First-principles data

## ordered Hf0.5Ti0.5S2 (#10)
PET-MAD-S 1.6+D3(BJ) (machine-learned potential) results
cell volume per atom: 20.6 A^3/atom

## face-centered cubic Cd
DFT-PBE results
remark: doubtful
cell volume per atom: 22.6 A^3/atom
measured: Cd (P63/mmc): volume = 21.59 Å³/atom (diffraction)